First-principles data

Formula & Symmetry & System & Method & Remark & Result & experiment \\
\hline
FeB-type HfSi & - & [001]–[010] shear strain: +4.5% & LDA (VWN) & - & density of states N(E) averaged over approximately E$_{F}$ ± 0.2 eV 0.225 states/eV per atom & - \\
tetragonal Hf$_{3}$ZrO$_{8}$ & #115 & - & PET-OMat-S (machine-learned potential) & - & atomic volume 11.3 Å3/atom & - \\
t-Se & - & - & WC & doubtful: it relaxed to a cell whose proportions differ from the given one's by over 8% & atomic volume 23.9 Å3/atom & volume = 26.10 Å³/atom (diffraction) \\
SnGe3O8 & Immm & +0.8% uniaxial strain along [010] & rigid-ion Morse (force field) & - & strain-induced change in total energy 0.785 meV per atom; longitudinal stress in uniaxial tension (+) or compression (−) 3.111 GPa & - \\
tetragonal CaPbHf$_{2}$O$_{6}$ & #123 & - & PBE & doubtful & electron effective mass m* 0.48 mₑ & - \\
tetragonal In$_{3}$AsSb$_{2}$ & #119 & - & PBE & - & atomic volume 34.4 Å3/atom & - \\
orthorhombic HfNbC$_{2}$ & #74 & - & PBE & - & ΔH$_{f}$ -0.83 eV atom⁻¹ & - \\
hexagonal RbScSiO$_{4}$ & #173 & - & MACE-MPA-0 (machine-learned potential) & - & atomic volume 18.2 Å3/atom & - \\